Calculated properties

## GeCu2O4 (Fddd), In substituting for Ge, 1 in 4
DFT (PBEsol) results
remark: doubtful
substitution energy E_sub: 1.1 eV

## Li2SeS (P63mc)
WC results
remark: doubtful: it includes the strain energy of another functional's geometry
mixing enthalpy with respect to P63/mmc LiS and P63/mmc LiSe: 12.98 meV per atom

## TaW (1 0 0) surface (No. 65), t_film = 6.4 Å
DFT (r2SCAN) results
DOS near E_F (about ±0.2 eV): 1.356 states/eV per atom

## CrN2W (1 1 0) surface (No. 107), t_film = 5.9 Å
DFT (PBE) results
remark: doubtful
computed band gap: 0.0 eV

## Ge2O8TaY (No. 82)
DFT-LDA results
volume: 10 Å3/atom

## Al4Ni3 (No. 2), V_Al[0] center (site 1 of 2), Al-rich environment, 35 atoms per supercell
PET-OMAD-S (machine-learned potential) results
energy of formation: 2.6 eV

## MgNiF4 (Cmmm)
DFT (PBEsol) results
net magnetic moment μ: 0.3 μB per atom

## NbRu5Ti4 (1 0 1) surface (No. 83), t_film = 5.6 Å
DFT (PBEsol) results
work function Φ: 3.9 eV

## Al2NP (No. 160)
hybrid DFT (HSE06) results
computed energy of the lowest unoccupied state relative to the highest occupied state: 0.134 eV

## MoS2Se2Ta (No. 8), isolated sheet, number of layers: 2
DFT-LDA results
DOS near E_F (about ±0.2 eV): 0.532 states/eV per atom

## NiPtSi2 (No. 26)
DFT (r2SCAN) results
volume: 13 Å3/atom

## CdTe2Zn (No. 156), Sb_Cd center (site 3 of 3), on 1 of 12 sublattice sites
DFT (PBEsol) results
remark: doubtful: the moment doesn't fit the electron count, so bands are partly filled on this k-mesh
net spin magnetisation per cell: 0.558 μB
maximum spin magnetic moment on a single atom: 0.150 μB

## O9Pb3Ti2Zr (No. 25), V_Pb[0] center (site 2 of 2), 30-atom supercell, referenced to the pure elements
DFT (PBE) results
energy of formation: 3.7 eV

## indium monobismuthide (No. 216)
SevenNet-0 (machine-learned potential) results
volume: 40 Å3/atom
experiment: InBi (P4/nmm): volume = 29.88 Å³/atom (diffraction)

## BaBiSbSr3 (No. 44)
SevenNet-0 (machine-learned potential) results
volume: 41 Å3/atom

## HfO8Ti2Zr (No. 35), H_i[0] center, 24-atom host supercell
DFT (PBE) results
max. displacement of host atoms: 0.246 Å